DFT results

## hafnon (HfSiO₄)
GGA-PBEsol results
volume: 10.8 Å3/atom
observed: volume 10.73 Å³/atom (diffraction)

## HfFr₂Cl₆ (I4/mmm)
HSEsol results
calculated minimum direct band gap: 5.67 eV
crystallographic density Dx: 3.35 g/cm^3
ΔE vs. competing phases: 73 meV atom⁻¹

## AuRbSe (Cmcm)
r2SCAN+rVV10 results
formation energy: -0.82 eV/atom

## PbIBr (Pnma)
GGA-PBE results
calculated bandgap energy: 2.62 eV

## Mn₅Pb₂Sr₃O₁₅ (R-3)
r2SCAN+U results
crystallographic density Dx: 5.72 g/cm^3
ΔE vs. competing phases: 93 meV atom⁻¹

## HfTe₂O₆ (P-3)
GGA-PBE results
calculated minimum direct band gap: 3.91 eV

## Th₅C₂As₄ (I4/m)
r²SCAN results
magnetic moment per atom: 0.00 Bohr magnetons per atom

## Ni₂YBP₂ (I4/mmm)
r²SCAN results
formation energy: -0.73 eV/atom

## TiK₃S₄ (Pmm2)
HSE results
calculated bandgap energy: 1.77 eV

## NiYB₂ (Cmcm)
r²SCAN results
volume: 11.6 Å3/atom

## ThPbF₆ (I4₁/a)
HSE results
calculated minimum direct band gap: 6.36 eV

## LaTlSe₂ (P-3m1)
HSE results
magnetic moment per atom: 0.00 Bohr magnetons per atom

## Ni₇Mg₂ScB₂ (R-3m)
r²SCAN results
formation energy: -0.41 eV/atom

## Mn₂PbBaO₆ (P6₃/mmc)
GGA-PBE results
formation energy: -1.84 eV/atom

## wurtzite-stannite ZnCu₂GeS₄
r²SCAN results
high-frequency dielectric constant ε∞ (r2SCAN): 7.70
observed: ZnCu2GeS4 (phase not stated): electronic permittivity 6.3 (Sellmeier extrapolation to infinite wavelength, spectroscopic ellipsometry)

## Na2RuNbO6 (R-3)
r2SCAN+rVV10 results
maximum on-site magnetic moment: 1.40 μ_B
magnetization: 0.00 T
min(E_non-FM) − EFM: -337 meV per magnetic atom

## Al₄Be₄Fe₄Zr (I4/mmm)
r²SCAN results
crystallographic density Dx: 4.74 g/cm^3
ΔE vs. competing phases: 125 meV atom⁻¹
crystal binding energy relative to isolated atoms: 4.36 eV/atom
N(EF): 0.36 per eV per atom

## PdTa2O6 (P42/mnm)
r²SCAN results
volume: 12.1 Å3/atom

## K3InP2 (Ibam)
r²SCAN results
volume: 31.5 Å3/atom

## HgCdTe2 (P-4m2)
r2SCAN+rVV10 results
compression modulus: 43 GPa

## InAuIrGd₃ (P3m1)
r²SCAN results
volume: 23.5 Å3/atom

## perovskite NbCaO₃
r²SCAN results
formation energy: -3.06 eV/atom

## RuLaSi (P4/nmm)
GGA-PBE results
formation energy: -0.78 eV/atom

## vacancy-ordered double perovskite Rb2PtBr6 (Fm-3m)
HSE results
calculated minimum direct band gap: 2.10 eV